DFT results

[PBE+D3(BJ)] MoReS4 in R3m, at 1.5 GPa: unit cell dimension a = 3.131 Å, c = 35.18 Å, density = 6.845 g/cc, mean NN distance = 2.393 Å, min. S–1NN distance = 2.386 Å, longest S–neighbour distance in the first coordination sphere = 2.404 Å
[PBE+U] K3V3O8 in P-3m1, #164: unit cell dimension a = 5.756 Å, c = 7.557 Å
[PBEsol] Pt7Si4 in Imm2, at 8 GPa: unit cell dimension a = 3.715 Å, unit-cell edge length b = 11.80 Å, c = 7.053 Å, density = 15.87 g/cc, mean NN distance = 2.403 Å, min. Si–1NN distance = 2.338 Å
[PBE+U] Fe2Sb3O7 in Cmc21, #36: unit cell dimension a = 19.73 Å, unit-cell edge length b = 5.757 Å, c = 6.005 Å
[PBE] InCu7O4 in R-3m, #166, at 2 GPa: unit cell dimension a = 6.241 Å, c = 15.08 Å, density = 6.106 g/cc, mean NN distance = 1.904 Å, min. Cu–1NN distance = 1.802 Å, longest Cu–neighbour distance in the first coordination sphere = 1.910 Å
[rev-vdW-DF2] Al3B5N8 in Imm2, #44: unit cell dimension a = 2.703 Å, unit-cell edge length b = 24.81 Å, c = 4.849 Å, density = 2.524 g/cc, mean NN distance = 1.523 Å, min. N–1NN distance = 1.376 Å
[PBE+D3(BJ)] Pd3P2S8 (palladium thiophosphate) in P-3m1, #164, -1.5% uniaxial strain along [1-100]: unit cell dimension a = 6.722 Å, c = 7.285 Å, density = 3.677 g/cc, mean NN distance = 2.111 Å, min. P–1NN distance = 1.915 Å, longest P–neighbour distance in the first coordination sphere = 2.125 Å [lab value: unstrained Pd3P2S8 (P-3m1): a = 6.836, c = 7.239 Å (diffraction)]
[r²SCAN+D3(BJ)] NbNBr in Pmn21, #31, +1% uniaxial strain along [100]: unit cell dimension a = 3.273 Å, unit-cell edge length b = 7.941 Å, c = 4.940 Å, density = 4.832 g/cc, mean NN distance = 2.131 Å, min. N–1NN distance = 1.865 Å